Task: estimate the r²SCAN result for Ca_La in orthorhombic BaLaCuSe3 (Pnma, orthorhombic) (1 of 8 replaced).
Answer: ΔE_sub 1.73 eV

Task: estimate the r²SCAN+SOC result for rhombohedral Os5Ru4As6 (R3, rhombohedral).
Answer: N(E) within ~0.4 eV of EF 0.683 states/eV per atom

Q: What does GGA-PBEsol give for the (001) facet of orthorhombic La2Au4Ag3 (Fmmm, orthorhombic) (21.7 Å slab)?
A: The WF is 3.96 eV.

Q: What does PET-OMat-S+D3(BJ) (machine-learned potential) give for Cl_Se in rhombohedral Zn7S4Se3 (R3, rhombohedral) (1 of 6 replaced)?
A: The ΔE_sub is 0.33 eV.

Q: What does r²SCAN+rVV10 give for Al_Nb⁰ in cubic NbNiCuAl (F-43m, cubic) (32 atoms per supercell)?
A: The N(E) within ~0.4 eV of EF is 0.421 states/eV per atom.

Q: What does r²SCAN give for the (010) surface of IrIn (C2/m) (6.7 Å film)?
A: The surface formation energy is 1.33 J/m².

Q: What does r²SCAN give for As substituting for S in a sheet of Hf2SSe3 (25% As) (remark: doubtful)?
A: The WF is 6.08 eV.

Q: What does DFT-LDA give for tetragonal TaTiW2Mo2 (I4/mmm, tetragonal)?
A: The N(E) within ~0.4 eV of EF is 0.793 states/eV per atom.

Task: estimate the GGA-PBEsol result for cubic Ti2MoCu (Fm-3m, cubic) (remark: without LO-TO splitting).
Answer: highest phonon wavenumber at q = 0 (without LO–TO splitting) 257 1/cm

Q: What does TASK give for V_Cl⁰ in rhombohedral Sr2CuO2Cl (R-3m, rhombohedral) (24 atoms per supercell)?
A: The net spin magnetisation per cell is 0.999 μ_B and the largest local magnetic moment (spin contribution) is 0.014 μ_B.

Q: What does HSE give for Sb_Ir in tetragonal LaIrSiN (P4/nmm, tetragonal) (1 of 8 replaced)?
A: The N(E) within ~0.4 eV of EF is 0.235 states/eV per atom.

Q: What does r²SCAN+SOC give for V_Zn⁰ in tetragonal HfRhPtZn (I-4m2, tetragonal) (32 atoms per supercell)?
A: The N(E) within ~0.4 eV of EF is 0.314 states/eV per atom.

Q: What does HSE give for V_In⁰ in tetragonal Zr2TiIn (P4/mmm, tetragonal) (32-atom supercell, elemental reference states) (remark: doubtful: it includes the strain energy of another functional's geometry)?
A: The defect formation enthalpy ΔHf is 3.80 eV.

Task: estimate the GGA-PBEsol result for Cu_Co in cubic CoNiAs (F-43m, cubic) (1 of 8 replaced).
Answer: N(E) within ~0.4 eV of EF 0.748 states/eV per atom, spin polarisation of the electronic states near the Fermi level 0.84 %, net spin magnetisation per cell 0.373 μ_B and largest local magnetic moment (spin contribution) 0.043 μ_B

Q: What does r²SCAN give for rhombohedral Mg2Al3GaO8 (R-3m, rhombohedral)?
A: The heat of formation is -3.09 eV per atom.

Task: estimate the GGA-PBEsol result for N substituting for O (site 1 of 2) in Mn2FeMoO6 (R3) (1 in 24).
Answer: ΔE_sub 1.97 eV

Q: What does GGA-PBEsol give for V_Hf⁰ (site 1 of 2) in tetragonal HfTaNbC3 (P4mm, tetragonal) (48-atom supercell, elemental reference states)?
A: The defect formation enthalpy ΔHf is 7.37 eV.

Task: estimate the GGA-PBEsol result for S_P (site 3 of 4) in monoclinic ordered In0.75Ga0.25P (Pm, monoclinic) (1 of 16 replaced).
Answer: calculated width of the largest electronic gap close to EF 0.702 eV and calculated energy gap between occupied and unoccupied states 0.000 eV
Measurements on In0.75Ga0.25P (P63mc) find a band gap of 1.6 eV (nanostructure, 10 K, photoluminescence assigned to band-to-band emission).

Q: What does MS0 give for monoclinic Hf2BN (P2_1/m, monoclinic)?
A: The N(E) within ~0.4 eV of EF is 0.270 states/eV per atom.

Q: What does r²SCAN give for Bi_Zn (site 2 of 6) in rhombohedral CdZn6S7 (R3m, rhombohedral) (1 of 18 replaced)?
A: The calculated width of the largest electronic gap close to EF is 1.175 eV and the calculated energy gap between occupied and unoccupied states is 0.793 eV.

Task: estimate the SOGGA result for Sn_Sb in hexagonal Ca6NiSb2 (P-62m, hexagonal) (1 of 12 replaced) (remark: doubtful: it includes the strain energy of another functional's geometry).
Answer: ΔE_sub 0.90 eV

Q: What does HSE give for the (100) facet of monoclinic V5Pd7 (C2/m, monoclinic) (8.1 Å slab)?
A: The calculated energy band gap is 0.00 eV.

Q: What does r²SCAN give for trigonal MnFeCoNi (P3m1, trigonal)?
A: The calculated energy band gap is 0.00 eV.

Task: estimate the r²SCAN result for Sc2W2C3 (C2/m).
Answer: minimum atomic pair distance r_min 2.035 angstrom